Simulation summary

crystal & symmetry & case & method & remark & result & experiment \\
\hline
LaOBiS₂ & #129 & uniaxial strain ε = +0.75% along [110] & r2SCAN+rVV10 & - & hole mass (harmonic mean over directions) 0.253 m_e; energy relative to the unstrained cell 0.589 meV/atom; uniaxial stress, positive in tension 1.103 GPa & - \\
Cu3Au-type Pt₃Sn & - & 4 GPa & PBE & - & volume 16.4 Å³/atom & Pt3Sn (Pm-3m) at ambient pressure: volume = 16.00 Å³/atom (diffraction) \\
MgCdSe₂ & #166 & keeping the MgZnSe₂ lattice & PET-MAD-S 1.6 (machine-learned potential) & - & shear modulus (Hill average) 46.91 GPa; Young's modulus (Hill average) 121.5 GPa; elastic constant C11 159.6 GPa; elastic constant C12 61.47 GPa; elastic constant C13 73.75 GPa; elastic constant C33 150.8 GPa & - \\
WS₂ & - & 2D form & LDA & without LO-TO splitting & highest zone-center phonon 443 cm-1 & - \\
CoNiSi₄ & #166 & uniaxial strain ε = +4.5% along [0001] & MACE-MPA-0 (machine-learned potential) & - & volume 13.4 Å³/atom & - \\
rock salt LiBr & #225 & 15 GPa & GW (G₀W₀@PBE) & - & calculated smallest direct gap 8.271 eV & LiBr (NaCl structure, Fm-3m) at ambient pressure: band gap = 7.6 eV \\
NaCl-type AgF & - & - & PW91 & - & volume 15.6 Å³/atom & volume = 14.89 Å³/atom (diffraction) \\
Sr₂SnTiO₆ & #123 & initial structure: P4mm & SevenNet-0 (machine-learned potential) & - & formation energy -2.70 eV/atom & - \\
Ta₂Si₃Ge & #38 & - & AM05 & - & calculated band gap 0.00 eV & TaGe0.5Si1.5 (alloy): band gap = 0 eV (metallic, no gap) \\
Ba₂SnTiO₆ & #38 & - & PBEsol & doubtful & hole mass (harmonic mean over directions) 1.071 m_e & - \\
NaAlSi₂O₆ jadeite & - & - & SCAN & - & calculated smallest direct gap 6.058 eV & - \\
MnCoPd₃Ni₃ & #115 & - & LDA & - & magnetic moment 1.04 μB/atom & - \\
Hf₂TiCrN₄ & #10 & +1.5% equibiaxial strain in (100) & PBE & - & lattice constant a 5.215 Å; lattice constant b 3.187 Å; lattice constant c 5.479 Å; density 9.993 g/cm³; mean distance to the nearest neighbour 2.188 Å; shortest distance from Hf to its first shell of neighbours 2.216 Å & - \\
Ge2InSbTe5 & Cm & - & PBEsol & - & formation energy -0.10 eV/atom & - \\
HfZrO4 & - & sheet, +2% uniaxial strain in its plane, at right angles to a shortest lattice vector & PBEsol & without LO-TO splitting & highest zone-center phonon 631 cm-1 & - \\
cubic ZnS & - & +1% equibiaxial strain in (111) & PBEsol & - & calculated band gap 1.96 eV & unstrained ZnS (sphalerite, F-43m): band gap = 3.6 eV \\
Fe₃Pb & #225 & - & r2SCAN & - & volume 14.7 Å³/atom & - \\
MnOsCoNi5 & Pmm2 & - & PBEsol & - & density 11.22 g/cm³; mean distance to the nearest neighbour 2.473 Å; lattice constant a 3.521 Å; lattice constant b 3.569 Å; lattice constant c 7.040 Å; mean distance from the Os site to its 12 nearest neighbours 2.496 Å & - \\
Sn₂Ge₃SiN₈ & #8 & uniaxial strain ε = -2.4% along [001] & PW91 & - & electron effective mass 0.18 m_e & - \\
Y₂ZrO₅ & #15 & (001) plane strained biaxially by +2.25%, remaining dimensions unchanged & MACE-MPA-0+D3(BJ) (machine-learned potential) & - & energy relative to the unstrained cell 15.49 meV/atom; mean in-plane stress, positive in tension 7.264 GPa & - \\
SiGe & #166 & +3% equibiaxial strain in (101̄0) & Tersoff (force field) & - & volume 22.2 Å³/atom & - \\
WMoO6 & P21/m & P21/m order with 0% unlike pairs & HSE06@PBE & - & calculated band gap 2.63 eV & - \\
Cu₂BC₂ & #139 & - & PBE & - & formation energy 0.91 eV/atom & - \\
Cd₃Ga₂O₅Cl₂ & #139 & - & PBE+D3(BJ) & - & volume 14.0 Å³/atom & - \\